DFT results

| Formula | Symmetry | Case | Method | Result | measured |
|---|---|---|---|---|---|
| RhV2O6 | P42/mnm | double counting: following, kelvin: 600 | PBEsol+DMFT at 600 K | magnetic-ion character at the poorer band edge in DMFT, set to 0 if gapless or if a wide band determines the gap 0.0 % | - |
| CsAlVF6 | F-43m | - | r2SCAN meta-GGA | formation energy -3.32 eV atom⁻¹ | - |
| B9P11 | Pm | - | HSE06 hybrid DFT | calculated smallest valence-to-conduction band separation at the same k-point 2.04 eV | - |
| Cr2Ru2C | P-3m1 | - | r2SCAN meta-GGA | G-modulus 145 GPa; Young modulus 361 GPa | - |
| CaCu5-type YCu5 | - | - | r2SCAN meta-GGA | cell volume per atom 14.5 Å³/atom | volume = 14.81 Å³/atom (diffraction) |
| CsCl-type CaTl | Pm-3m | - | r2SCAN meta-GGA | crystallographic density D_x 7.08 g/cm^3; E_coh per atom 2.61 eV atom⁻¹; total density of states (TDOS) at E_F 0.45 per eV per atom | - |
| LiEuHfF7 | Cmcm | - | r2SCAN meta-GGA | formation energy -3.87 eV atom⁻¹ | - |
| trimanganese tetraoxide | Cmmm | - | r²SCAN+U | formation energy -1.94 eV atom⁻¹ | Mn3O4 (I41/amd): formation enthalpy = -1382 kJ/mol |
| TmOF | R-3m | - | r2SCAN meta-GGA | cell volume per atom 12.4 Å³/atom | - |
| Li3V2O5 | P1 | - | r²SCAN+U | crystallographic density D_x 3.93 g/cm^3; energy relative to competing phases 31 meV/atom | - |
| ZnCo2S4 | Fd-3m | - | DFT (PBE) | magnetic moment 0.00 μB/atom | - |
| bismuth(III) oxide | P42/nmc | - | DFT (PBE) | formation energy -1.17 eV atom⁻¹ | Bi2O3 (P21/c): formation enthalpy = -573.9 kJ/mol |